Calculated properties

VZn2 (P6/mmm) / r2SCAN+D4 / incompressibility 112 GPa
Ba9B60O20 (C2) / r2SCAN / incompressibility 156 GPa
CeCoB4 (Pbam) / r2SCAN / incompressibility 198 GPa
tetragonal Li₃Be₂(PO₄)F₄ (No. 81) / r2SCAN / incompressibility 61 GPa
LiTaSi2N4 (P63/mmc) / r2SCAN / incompressibility 177 GPa
B₂O₃-II / r2SCAN+rVV10 / incompressibility 173 GPa [lab value: bulk modulus 169.9 GPa (XRD equation of state)]
MgZn3Se4 (P-43m) / r2SCAN / incompressibility 61 GPa
Y4MnFe3O12 (Pc) / r2SCAN / incompressibility 186 GPa
triclinic Ba₂Fe₂O₅ (No. 1) / r2SCAN / incompressibility 91 GPa
trigonal ScF₃ (No. 164) / r2SCAN / incompressibility 111 GPa [lab value: ScF3 (Pm-3m): bulk modulus 60 GPa (powder, high-pressure diffraction in silicone oil)]
ZnMn2S3 (Cmc21) / r2SCAN / incompressibility 66 GPa
RbLiAg2Cl4 (I222) / r2SCAN+rVV10 / incompressibility 22 GPa
triclinic CuFe₂Au₂F₁₄ (No. 2) / r2SCAN+rVV10 / incompressibility 22 GPa
trigonal MnCu₄Ga (No. 164) / r2SCAN / incompressibility 125 GPa
Rb2CuS2 (Immm) / r2SCAN+rVV10 / incompressibility 36 GPa
orthorhombic (H₃O)LiSO₄ (No. 33) / r2SCAN / incompressibility 35 GPa